{"compound": "MgPdBi", "space_group": "F-43m, #216", "method": "r2SCAN+rVV10", "formation energy [eV/atom]": -0.49}
{"compound": "Cu2ZrGeS4", "space_group": "P3m1, #156", "method": "DFT-PBE", "magnetic moment [μB/atom]": 0.00}
{"compound": "PdTl2 (110) surface", "space_group": "I4/mcm, #140", "method": "r2SCAN+rVV10", "surface energy [J/m2]": 0.73}
{"compound": "PdAgSn2", "space_group": "P-3m1, #164", "method": "DFT-r2SCAN", "volume [Å³/atom]": 21.6}
{"compound": "Cd3(BO3)2", "space_group": "Pnnm, #58", "method": "DFT-r2SCAN", "density [g/cm³]": 5.83, "energy above competing phases [meV/atom]": -11, "cohesive energy [eV/atom]": 4.89}
{"compound": "diaspore (AlO(OH))", "space_group": "Pnma, #62", "method": "DFT-HSE06", "calculated least direct gap [eV]": 7.63}
{"compound": "BaNiN (010) surface", "space_group": "Pbcm, #57", "method": "DFT-r2SCAN", "surface energy [J/m2]": 0.76}
{"compound": "TmRhSi3", "space_group": "P4/nmm, #129", "method": "DFT-r2SCAN", "density [g/cm³]": 7.16, "energy above competing phases [meV/atom]": 161, "states at Fermi level [per eV per atom]": 0.39}
{"compound": "SrCaSiSe2S2", "space_group": "Pnma, #62", "method": "DFT-r2SCAN", "magnetic moment [μB/atom]": 0.00}
{"compound": "ScOF", "space_group": "R-3m, #166", "experimental value": "ScOF (P21/c): volume = 11.46 Å³/atom (diffraction)", "method": "r2SCAN+rVV10", "volume [Å³/atom]": 10.7}
{"compound": "three-coordinate oxygen vacancy neighboring lanthanum in HfO2 at a relative chemical potential Δμ(O) of −3.9 eV", "method": "VASP (PBEsol, Makov-Payne)", "optical depth of the first electron [eV]": 2.23, "correlation energy U [eV]": 0.837, "binding energy [eV]": 1.05}
{"compound": "BeGa2As2I2", "space_group": "P-421m, #113", "method": "r2SCAN+rVV10", "formation energy [eV/atom]": -0.48}
{"compound": "Th2GeS (001) surface", "space_group": "P4/nmm, #129", "method": "DFT-PBE", "surface energy [J/m2]": 0.77}
{"compound": "BaCu2SeS", "space_group": "I4mm", "method": "r2SCAN+rVV10", "volume [Å³/atom]": 19.9}
{"compound": "Pt3Sn overlayer on Ag(111) (+1.5% strain, 110 °C)", "method": "RPBE harmonic vibrations", "M-CO stretch of atop CO [cm⁻¹]": 450, "C-O stretch of atop CO [cm⁻¹]": 2043}
{"compound": "AlSb containing 10^19.5 Be atoms/cm³, grown at 550 °C and anion richness 0.8 (0 = anion-poor, 1 = anion-rich)", "method": "VASP (PBEsol)", "log10 of the holes per cm³": 19.50, "acceptor level [eV]": 0.0286, "supersaturation [eV]": -0.0214}
{"compound": "SmAlO3", "space_group": "Pnma", "method": "DFT-HSE06", "remark": "4f levels left out", "calculated least direct gap [eV]": 6.21}
{"compound": "ordered Na0.2Li0.8H", "space_group": "R-3m, #166", "system": "start: r²SCAN", "method": "GW (G0W0 from r2SCAN)", "calculated band gap [eV]": 6.05}
{"compound": "RhThTe", "space_group": "P4/nmm, #129", "method": "r2SCAN+rVV10", "volume [Å³/atom]": 25.5}
{"compound": "RhH (211) surface", "space_group": "Fm-3m, #225", "method": "DFT-r2SCAN", "work function [eV]": 5.48}
{"compound": "Li2PtBi", "space_group": "F-43m, #216", "method": "r2SCAN+rVV10", "volume [Å³/atom]": 17.0}
{"compound": "SrRh2P2", "space_group": "I4/mmm, #139", "method": "DFT-r2SCAN", "density [g/cm³]": 6.39, "cohesive energy [eV/atom]": 4.94, "states at Fermi level [per eV per atom]": 0.58}
{"compound": "ScNi3", "space_group": "Pmmn", "system": "interstitial H", "method": "DFT-r2SCAN", "binding energy of one added H atom [eV]": 0.51, "volume that one added H atom takes up [Å³]": 1.7, "change of the cell's net moment with one H atom added [μB]": 0.24}
{"compound": "CsCl-type RbCl", "experimental value": "RbCl (Fm-3m): volume = 35.63 Å³/atom (diffraction)", "method": "r2SCAN+rVV10", "volume [Å³/atom]": 29.3}
{"compound": "K2BeZnP2", "space_group": "Pmmn, #59", "method": "r2SCAN+rVV10", "volume [Å³/atom]": 22.1}
{"compound": "Pr2FeCoSi6 (111) surface", "space_group": "Amm2, #38", "system": "without spin polarization", "method": "DFT-r2SCAN", "surface energy [J/m2]": 1.51}
{"compound": "Li4TeI2", "space_group": "R-3m, #166", "method": "r2SCAN+rVV10", "lowest optical vibration at Γ [cm⁻¹]": 37, "highest vibration at Γ, with the longitudinal shift [cm⁻¹]": 353}
{"compound": "LiSiON", "space_group": "P42/m, #84", "method": "DFT-r2SCAN", "energy above competing phases [meV/atom]": 33}
{"compound": "crystal of GaAs with zinc doping of 10^19 per cm³, thermally annealed at 450 °C following 600 °C growth at anion share 0.5 under hydrogen at 10^−1 bar", "method": "VASP (PBEsol with hybrid band edges)", "log10 of the holes per cm³": 19.00, "log10 of the compensating charge per cm³": 15.25, "supersaturation [eV]": -0.159}
{"compound": "LiCaHfPd", "space_group": "P4/nmm, #129", "method": "DFT-PBEsol", "calculated band gap [eV]": 0.00}
{"compound": "half-Heusler LuNiSb (111) surface", "space_group": "F-43m, #216", "system": "without spin polarization", "method": "r2SCAN+rVV10", "remark": "may be polar", "surface energy [J/m2]": 1.91}
{"compound": "ErNiBi", "space_group": "F-43m, #216", "method": "DFT (LDA)", "formation energy [eV/atom]": -0.77}